Q: What does HSEsol give for Ti2ReS3Se3 [Cm]?
A: The calculated energy gap is 0.00 eV.

Q: What does HSE give for RbCrTeO6 [P312] (at 15 GPa)?
A: The calculated energy gap is 2.58 eV.

Q: What does LDA (VWN) give for Pt2Si3 [P63/mmc] ([11-20] axis strained uniaxially by -0.5%)?
A: The calculated energy gap is 0.00 eV.

Q: What does HSE give for Ta2AgTe4 [P3m1]?
A: The calculated energy gap is 0.00 eV.

Task: estimate the GAM result for MgCd2ZnSe4 [P-42m].
Answer: calculated energy gap 1.05 eV

Q: What does HSE03 give for C14H20CuF12N2O2 [P2/c] (at 1.5 GPa)?
A: The calculated energy gap is 3.45 eV.

Q: What does GGA-PBEsol give for CoVAl [I4mm]?
A: The calculated energy gap is 0.00 eV.

Q: What does HSE give for Al3Mo2Cu [P4/mmm] (biaxial ε∥ = -2%, (001) plane)?
A: The calculated energy gap is 0.00 eV.

Task: estimate the HSE result for CrB-type manganese monoboride (biaxial ε∥ = +1%, (001) plane).
Answer: calculated energy gap 0.00 eV
In the lab, unstrained MnB (Pnma) shows a band gap of 0 eV (a metal, no gap).

Task: estimate the HSE result for Ti2PdNiSi4 [Pm] ([010] axis strained uniaxially by -3.6%).
Answer: calculated energy gap 0.00 eV

Task: estimate the DFT-LDA result for SiGe7 [P-4m2].
Answer: calculated energy gap 0.21 eV

Q: What does HSE give for Sc6TeO12 [R-3] (at 12 GPa)?
A: The calculated energy gap is 5.86 eV.

Q: What does DFT-LDA give for Bi3SbSeTe5 [R3m]?
A: The calculated energy gap is 0.17 eV.

Q: What does HSEsol give for Cs2MnI6 [Fm-3m]?
A: The calculated energy gap is 0.00 eV.

Task: estimate the r2SCAN+rVV10 result for WSn2PtS8 [P2/m].
Answer: calculated energy gap 0.00 eV

Task: estimate the HSE06+D3(BJ) result for C6H10INO2 [P-1] (at 4 GPa).
Answer: calculated energy gap 5.01 eV

Task: estimate the DSH result for ZnLuAlTe4 [I-4].
Answer: calculated energy gap 2.73 eV

Task: estimate the Hartree-Fock result for Cu2CdSnTe4 [I-42m] (+2% uniaxial strain along [110]) (remark: doubtful).
Answer: calculated energy gap 6.09 eV

Task: estimate the HSE result for Cd5S3Te2 [Imm2] (biaxial ε∥ = +1.5%, (010) plane) (remark: doubtful: two programs disagree under PBEsol).
Answer: calculated energy gap 1.13 eV
In experiments on CdS0.6Te0.4 (alloy), the optical gap is 1.54 eV (film, direct allowed transition, Tauc plot).

Task: estimate the GW (G₀W₀@PBE) result for antifluorite dimagnesium silicide ([111] axis strained uniaxially by +0.8%).
Answer: calculated energy gap 0.57 eV
In experiments on unstrained Mg2Si (cubic, Fm-3m), the band gap is 0.77 eV.

Task: estimate the TPSSh result for RbPtO6I [P312].
Answer: calculated energy gap 3.12 eV

Q: What does HISS give for Y4Au4SiGe3 [Cm]?
A: The calculated energy gap is 0.00 eV.

Q: What does HSE give for In3As2Sb [P-3m1] (uniaxial [0001] strain of +2.4%, laterally clamped)?
A: The calculated energy gap is 0.00 eV.

Task: estimate the PBEsol+SOC result for PuGa3 [Pm-3m].
Answer: calculated energy gap 0.00 eV
When PuGa3 (P63/mmc) is measured, the band gap is 0 eV (a metal, no gap).

Task: estimate the HSE result for RbCuWO4 [I-4] (+3% equibiaxial strain in (001), other strain components zero).
Answer: calculated energy gap 3.04 eV

Q: What does HSE give for CoInNi4 [Pm]?
A: The calculated energy gap is 0.00 eV.

Task: estimate the HSE06+D3 result for C4H12Br4FeAs [F-43m] (applied [001]–[110] shear of +1.5%).
Answer: calculated energy gap 3.21 eV

Task: estimate the HSE result for Mg2LaBiO6 [R3] (R3 chemical order, 25% hetero-pairs).
Answer: calculated energy gap 3.22 eV

Task: estimate the rev-vdW-DF2 result for Zr3HfO8 [Pmm2] (applied [100]–[010] shear of +4.5%).
Answer: calculated energy gap 3.95 eV

Q: What does HSE give for dicesium zinc tetraiodide (Cs2ZnI4) [P21/m]?
A: The calculated energy gap is 4.21 eV.

Task: estimate the HSE result for HfTiNbSn [P4mm].
Answer: calculated energy gap 0.00 eV

Q: What does GGA-PBEsol give for Ga6NP5 [P3m1] (+1% equibiaxial strain in (0001), other strain components zero)?
A: The calculated energy gap is 0.00 eV.